Y$_{3}$PdCu$_{2}$ (P4/mmm, no. 123) by HSE12 => calculated band gap 0.00 eV
GaAl$_{7}$Sb$_{8}$ (P3m1, no. 156) by DFT-PBEsol => calculated band gap 0.54 eV
K$_{2}$Mg$_{2}$PSb (P4mm, no. 99) by evGW0@r2SCAN => calculated band gap 2.33 eV
Li$_{3}$TaSe$_{2}$Te$_{2}$ (Cmm2, no. 35), +1.5% uniaxial strain along [010] by DFT (r2SCAN) => calculated band gap 2.29 eV
HgZn$_{3}$SeTe$_{3}$ (Pmm2, no. 25) by hybrid DFT (HSE06) => calculated band gap 1.19 eV
KYO$_{2}$ (P6$_{3}$/mmc, no. 194) by HISS => calculated band gap 6.57 eV
HfIrGe (P-6m2) by hybrid DFT (HSE06) => calculated band gap 0.00 eV [observed: HfIrGe (Pnma): band gap = 0 eV (a metal, no gap)]
ScTa$_{2}$Zn$_{6}$ (P6/mmm, no. 191) by LAK => calculated band gap 0.00 eV